First-principles data

GaSe (P-6m2) was studied in an optimally tuned hybrid with spin-orbit coupling, where its calculated band gap Eg equals 2.21 eV. When it is measured, the band gap is 2.0 eV (300 K).
F8MnSb (C2) was studied in r²SCANh, where its magnetic moment per atom equals 0.00 μ_B/atom.
OsPrSi3 (I4mm) was studied in DFT (PBE), where its modulus of elasticity in shear equals 64.7 GPa and its tensile modulus equals 165 GPa.
B2O6RbTa (Cmcm) was studied in r2SCAN meta-GGA, where its density equals 4.38 g/cc, its energy relative to competing phases equals 67 meV per atom and its E_coh equals 6.53 eV atom⁻¹.